DFT results

According to rev-vdW-DF2, the (110) facet of CdSbSe2I [C2/m, No. 12] (7.9 Å thick film) (remark: doubtful: it includes the strain energy of another functional's geometry) has a surface energy of 0.3 J/m².
At the r2SCAN level, a substitutional Ni impurity at the Zn site (site 4 of 5) in Zn7PtSr2 [C222, No. 21] (1-in-21 replacement) (remark: doubtful) shows a substitution energy of 0.4 eV.
At the OFR2 level, NiFeSr2O6 [Fm-3m, No. 225] shows a density of states within about 0.4 eV of the Fermi level of 0.537 states/eV per atom and a largest spin moment on one atom of 2.604 μB.
According to HSE06, the (11-20) facet of Sc2SeS [P63/mmc, No. 194] (5.5 Å thick film) (remark: doubtful: it includes the strain energy of another functional's geometry) has a surface energy of 1.0 J/m².
According to HSE06, a (010) film of Fe2P2O7 (about 12 Å thick, with Cr for the outermost Fe) has a largest spin moment on one atom of 3.566 μB.
According to r2SCAN+rVV10, Zn2Rh3Mo [P4/mmm, No. 123] has a volume of 14 Å³ per atom.
At the DD-RSH-CAM level, a substitutional Zn impurity at the Sn site in pyrite-type tin(IV) oxide (1-in-16 replacement) (remark: doubtful: the run may have ended in a false, metastable or unconverged electronic or spin state) shows a calculated widest gap near the Fermi level of 1.594 eV, a calculated gap between filled and empty levels of 0.000 eV and a largest spin moment on one atom of 0.331 μB. Experiment gives undoped SnO2 (P42/mnm) a band gap of 3.5 eV (approximate).
At the HSE06 level, the (001) facet of monoclinic indium orthoniobate (10.3 Å thick film) shows a calculated smallest direct gap of 4.252 eV.
At the MACE-MPA-0 (machine-learned potential) level, Ni6BSn2 [Fm-3m, No. 225] shows a shear modulus (Hill average) of 53.02 GPa, a Young's modulus (Hill average) of 142.9 GPa, an elastic constant C11 of 224.1 GPa, an elastic constant C12 of 122.9 GPa, an elastic constant C44 of 54.68 GPa and a Poisson's ratio (Hill average) of 0.348.
At the LDA level, the (110) facet of Rh5Fe4Mg [P4/mmm, No. 123] (4.2 Å thick film) shows a calculated band gap of 0.0 eV.
At the rVV10 level, a neutral vacant Sb site (site 1 of 2) in BiSb2GaTe6 [P1, No. 1] (calculated in a cell of 30 atoms) shows a density of states within about 0.4 eV of the Fermi level of 0.426 states/eV per atom.
According to HSE06, pyrochlore calcium pyroniobate has a calculated widest gap near the Fermi level of 2.929 eV and a calculated gap between filled and empty levels of 2.929 eV. When Ca2Nb2O7 (phase not stated) is measured, the band gap is 4.3 eV (powder).
At the PBEsol level, Mg2BaLi2Si2 [R-3m, No. 166] shows a volume of 22 Å³ per atom. Measurements on Mg2BaLi2Si2 (R-3m) find a volume of 22.52 Å³/atom (293 K, diffraction).
According to PBEsol, Pb3CaGe2O8 [C2, No. 5] has a volume of 15 Å³ per atom.
At the r2SCAN level, NiPt5Fe4 [P4/mmm, No. 123] shows a formation energy of -0.3 eV per atom.
At the HSE06 level, InY5Se4 [I4/m, No. 87] (remark: doubtful: it includes the strain energy of another functional's geometry) shows a formation energy of -1.7 eV per atom.
At the LDA level, the (100) surface of InGa2P3 [C2/m] (6.0 Å film) shows an ionization energy of 4.9 eV.
At the LDA level, a substitutional W impurity at the In site in pyrochlore-type indium pyrosilicate (1-in-8 replacement) (remark: doubtful: the moment doesn't fit the electron count, so bands are partly filled on this k-mesh) shows a net spin moment of the cell of 1.162 μB and a largest spin moment on one atom of 0.539 μB.
According to PBEsol, a neutral vacant Sc site (site 3 of 3) in ScYN2 [C2, No. 5] (36-atom cell, chemical potentials of the pure elements) has a formation energy of 8.9 eV.
According to HSE06, a substitutional Zn impurity at the Ga site (site 5 of 8) in Ga8P2As5Sb [Pm, No. 6] (1-in-16 replacement) has a calculated widest gap near the Fermi level of 0.722 eV and a calculated gap between filled and empty levels of 0.000 eV.
At the HISS level, the (11-20) facet of Hf2CSi [P63/mmc, No. 194] (6.5 Å thick film) shows a work function of 3.3 eV.
According to HSEsol, HfZn3AlGa2 [C2/m] has a volume of 18 Å³ per atom.
According to HSE06, Mn4ScLuC4 [F222, No. 22] has a calculated band gap of 0.0 eV.
According to PBEsol, Pb substituting for Zr (17-fold site) in Zr5Ga3O [P63/mcm] (1 in 20) has a substitution energy of 2.2 eV.
At the PET-OMat-S (machine-learned potential) level, In5NiPd6 [Immm, No. 71] shows a lowest optical phonon at the zone centre (negative if imaginary) of 56.44 cm⁻¹.
According to MS-PBEl, a (110) thin film of GaAgScLa (around 13 Å in thickness) has a calculated band gap of 0.0 eV.
According to PET-OMat-S (machine-learned potential), Pt2B [Pnnm, No. 58] has a bulk modulus of 226 GPa.
According to r2SCAN, Al2Tl2Li4Se5S3 [P1, No. 1] has a hole mass (harmonic mean over directions) of 0.666 m_e.
At the LDA level, the (100) facet of Rh2ScSi2 [I4/mmm, No. 139] (3.9 Å thick film) shows a surface energy of 2.3 J/m².
According to HSE06, the (110) facet of FeZr3 [P4/mmm, No. 123] (6.8 Å thick film) (remark: doubtful) has a largest spin moment on one atom of 2.692 μB.
According to r2SCAN, a (10-10) film of Ti2Sn (about 8 Å thick, with Ga for the outermost Sn) has a density of states within about 0.2 eV of the Fermi level of 0.779 states/eV per atom, a spin polarisation near the Fermi level of 18.18 % and a largest spin moment on one atom of 0.654 μB.
According to r2SCAN, manganese diboride (MnB2) [P6/mmm, No. 191] has a density of states within about 0.4 eV of the Fermi level of 0.137 states/eV per atom and a largest spin moment on one atom of 2.792 μB. In experiments on it, the ordered moment is 2.6 μB (for Mn, 77 K).